ruthenium cobalt nickel silicide RuCoNiSi6 in Imm2; DFT-PBEsol; cell volume per atom: 13.4 Å3/atom
AuCu3-type MgPd3; DFT-PBEsol (remark: doubtful); crystal density: 9.556 g/cc
CdZn3O4 in Cm, -1% biaxial strain in the (100) plane; MACE-MPA-0 (machine-learned potential); E_strain: 1.418 meV per atom; mean in-plane stress (negative in compression): -1.703 GPa
Ga6NP5 in C222, ε_biax = -1.2% in the (001) plane; PET-OMat-S (machine-learned potential); E_strain: 2.558 meV per atom; mean in-plane stress (negative in compression): -1.794 GPa
vanadium tungsten oxide VWO5 in I4mm; PET-MAD-S 1.6 (machine-learned potential) (remark: without LO-TO splitting); top zone-centre optical mode: 984 cm^-1
intermetallic MoAg in Cmmm, uniaxially strained by -2.4% along [100]; MACE-MPA-0 (machine-learned potential); cell volume per atom: 16.6 Å3/atom
LaPbAlSnO6 in F-43m; DFT (LDA); formation enthalpy: -2.63 eV/atom
2H-copper gallium oxide in P63/mmc; DFT (LDA); cell volume per atom: 10.6 Å3/atom [measured: CuGaO2 (R-3m): volume 11.32 Å³/atom (diffraction)]